Simulation summary

GaSc₂B₃Sb₆ (P3m1, No. 156) by DFT-r2SCAN -> mean atomic volume 23.0 A^3/atom
TaSbO5 (Pm), +1.2% uniaxial strain along [010] by HSE06@PBE -> calculated Eg 2.52 eV
B2 ZrRu (Pm3̄m, No. 221), biaxial ε∥ = +2.4%, (001) plane by DFT-PBEsol -> electronic density of states near the Fermi level (within about 0.2 eV) 0.347 states/eV per atom, average Fermi velocity 6.192 10⁵ m/s, ΔE vs. the undeformed cell 23.06 meV atom⁻¹, average in-plane stress (tensile positive) 8.989 GPa
CoCu₅Sn₆ (P3̄m1, No. 164) by PET-OMat-S (machine-learned potential) -> G_VRH 29.87 GPa, isotropic Young's modulus in the Voigt–Reuss–Hill (VRH) scheme 79.25 GPa, C11 111.4 GPa, C12 72.66 GPa, C13 51.83 GPa, C33 111.8 GPa
ordered In₀.₅Ga₀.₅Se (P4/mmm, No. 123) by RPBE -> lowest zone-center optical phonon frequency (negative if imaginary) 49.02 1/cm
marcasite-type osmium diphosphide, under uniaxial strain of -0.8% in the [010] direction by DFT-PBE -> ΔE vs. the undeformed cell 1.530 meV atom⁻¹, uniaxial stress (tension positive) -4.068 GPa
Bi2RuAlO6 (C2/m), at 3 GPa by DFT-PBEsol (remark: doubtful) -> electronic density of states near the Fermi level (within about 0.2 eV) 0.340 states/eV per atom, spin polarisation near the Fermi level -18.06 %, highest spin magnetic moment among all atomic sites 0.518 μ_B
ordered SnS₁.₅Se₀.₅ (Cm, No. 8) by HSE06@PBE -> calculated min. direct gap 1.925 eV
Cd3ZnS3Se (R3m), +1.6% biaxial strain in the (10-10) plane by DFT-PBEsol -> ΔE vs. the undeformed cell 3.402 meV atom⁻¹, average in-plane stress (tensile positive) 1.412 GPa
In5AlN6 (R3) by DFT-r2SCAN -> cell length a 6.013 Å, cell parameter along the c axis 16.80 Å, density ρ 6.487 g/cm^3, mean nearest-neighbor separation 2.043 Å
Sb2Te3 (R-3m), +2% biaxial strain in the (0001) plane by CHGNet 0.3.0+D3(BJ) (machine-learned potential) (remark: without LO-TO splitting) -> highest optical phonon frequency at Γ 123 1/cm; vs experimental value: unstrained Sb2Te3 (rhombohedral, R-3m): highest zone-centre phonon = 165 cm⁻¹ (Raman spectroscopy)
Y₄PSe₃ (Pm3̄m, No. 221) by PET-MAD-S 1.6 (machine-learned potential) -> compression modulus 74 GPa